First-principles data

Crystal & Space group & Case & Method & Volume per atom [Å3/atom] & measured \\
\hline
SrMn2As2 & I4/mmm & - & r2SCANh & 22.4 & - \\
CrSn2O6 & Pmn21 & - & r2SCAN+U+rVV10 & 11.1 & - \\
CuScO & P4/nmm & - & r2SCAN meta-GGA & 14.2 & - \\
monoclinic Na$_2$LiNb$_2$O$_6$ (sodium lithium niobium oxide) & No. 12 & - & r2SCAN meta-GGA & 12.0 & - \\
triclinic MgScZr$_2$O$_5$N & No. 1 & - & r2SCAN meta-GGA & 12.0 & - \\
orthorhombic SrMg$_4$O$_5$ (strontium magnesium oxide) & No. 71 & - & r2SCAN meta-GGA & 11.0 & - \\
trigonal CsFe$_3$W$_2$O$_{11}$ (cesium iron tungsten oxide) & No. 150 & - & r2SCAN+U & 16.4 & - \\
tetradymite-type Sb2Te2Se & R-3m & - & r2SCAN+rVV10 & 31.1 & volume 30.32 Å³/atom (302 K, diffraction) \\
orthorhombic Na$_2$HfSiO$_5$ & No. 33 & no spin & r2SCAN meta-GGA & 13.7 & - \\
tetragonal Mn$_4$CoIr intermetallic & No. 123 & - & r2SCAN meta-GGA & 13.3 & - \\
monoclinic Cu$_5$GaO$_4$ (copper gallium oxide) & No. 14 & - & r2SCAN meta-GGA & 11.7 & - \\
cubic LaW$_4$O$_{12}$ (lanthanum tungsten oxide) & No. 229 & - & r2SCAN meta-GGA & 13.5 & - \\